First-principles data

ordered Mo0.5W0.5O3 (space group P-1, No. 2) was studied in DFT-PBEsol, where its bulk modulus equals 40 GPa.

In4Ga3P3As4 (space group R3m, No. 160) was studied in DFT-PBEsol, where its bulk modulus equals 65 GPa.

YScInGa (space group F-43m, No. 216) was studied in MACE-MPA-0 (machine-learned potential), where its bulk modulus equals 63 GPa.

Within DFT-PBEsol, LaYTe2F2 (space group P2/m) is found to have a bulk modulus of 55 GPa.

Ti4NiPd (space group Cmmm, No. 65) was studied in EAM (force field), where its bulk modulus equals 126 GPa.

Within DFT-PBEsol, GaAl4As5 (space group I-4m2) is found to have a bulk modulus of 72 GPa.

Within DFT-PBEsol, Al3NPAs (space group Imm2, No. 44) is found to have a bulk modulus of 102 GPa.

Ru3Al5 (space group I4mm, No. 107) was studied in PET-OMAD-S (machine-learned potential), where its bulk modulus equals 152 GPa.

Co3IrSb4TeSe3 (space group R3) was studied in DFT-PBEsol, where its bulk modulus equals 125 GPa.

ordered Pb2CdSe1.5S0.5Te (space group Cm, No. 8) was studied in MACE-MPA-0 (machine-learned potential), where its bulk modulus equals 43 GPa.

Within DFT-PBEsol, TaNb2WP4 (space group Pmm2, No. 25) is found to have a bulk modulus of 221 GPa.

VAg3Au (space group Cmcm) was studied in SevenNet-0 (machine-learned potential) (remark: not the ground state), where its bulk modulus equals 119 GPa.

Within PET-OMAD-S (machine-learned potential), MgSnN2 (space group I-42d, No. 122) is found to have a bulk modulus of 126 GPa.

MgHfCoGa (space group F-43m, No. 216) was studied in SevenNet-l3i5 (machine-learned potential), where its bulk modulus equals 118 GPa.

Sr2Ge3Al (space group P-6m2, No. 187) was studied in MACE-MPA-0 (machine-learned potential), where its bulk modulus equals 41 GPa.

FrOsF6 (space group R-3m, No. 166) was studied in HSE03, where its bulk modulus equals 11 GPa.

Within DFT (r2SCAN), Bi2O2Te (space group I4/mmm, No. 139) is found to have a bulk modulus of 80 GPa.

Within DFT-PBEsol, MnCo2Al4 (space group R-3m) (remark: not the ground state) is found to have a bulk modulus of 149 GPa.

Within DFT-PBEsol, CaLaIn4 (space group Imm2, No. 44) is found to have a bulk modulus of 52 GPa.

MgTa2O6 (space group C2/m) was studied in SevenNet-0 (machine-learned potential), where its bulk modulus equals 108 GPa. As measured, MgTa2O6 (P42/mnm) has a bulk modulus of 205.8 GPa (powder, high-pressure synchrotron X-ray diffraction).

ordered Y2Se0.5S2.5 (space group Cm, No. 8) was studied in DFT-PBEsol, where its bulk modulus equals 50 GPa.

CaZnAsCl (space group R-3m, No. 166) was studied in DFT (LDA), where its bulk modulus equals 47 GPa.

Within DFT-PBEsol, CsAsSTe (space group R3m, No. 160) is found to have a bulk modulus of 37 GPa.

YSc3Zn4 (space group P4/mmm, No. 123) was studied in SevenNet-0 (machine-learned potential), where its bulk modulus equals 69 GPa.